* Sr3La3AlGa2Si3 (C2): r2SCAN+SOC theoretical band gap 0.0 eV
* Pt2PdSn (Pmmm), fixed Pt2PdAl cell: HSE06 theoretical band gap 0.0 eV
* Sc6Bi2SbS3 (C2/m), ε_[010] = -0.8%, uniaxial: HISS theoretical band gap 0.0 eV
* CaCdBr2 (R-3m): evGW0@r2SCAN theoretical band gap 3.8 eV
* RhAsSe (P213): r²SCAN theoretical band gap 1.1 eV
* ScAl2N3 (P-6m2), ε_[1-100] = +0.75%, uniaxial: DSH theoretical band gap 4.0 eV
* ZnCd2O3 (Cc): HSE06 theoretical band gap 1.3 eV
* CsMgTlF4 (I4mm): DD-r2SCANH+SOC theoretical band gap 7.0 eV
* MgHfIrGa (F-43m): DD-RSH-CAM theoretical band gap 1.3 eV
* TiSnPt3Se10 (P3m1), under an applied pressure of 1.5 GPa: rVV10 theoretical band gap 0.0 eV
* beta-Ga2Se3 (Cc): HSE06 theoretical band gap 2.1 eV; vs expt.: band gap 1.98 eV (β, 300 K, indirect, optical absorption)
* SiBr4 (I-42m), at 1 GPa: HSE06+D3 theoretical band gap 5.4 eV
* tetragonal BiOCl (P4/nmm): HSE06+D3 theoretical band gap 3.6 eV; vs expt.: band gap 3.46 eV (experimental value quoted from Springer Materials)
* Zn4Sn2TeSe5 (C2/m): r²SCAN theoretical band gap 0.0 eV
* MnIrBr6 (R-3): HSE06 theoretical band gap 0.0 eV
* W2Mo2S7Se (P3m1): HISS+SOC theoretical band gap 1.1 eV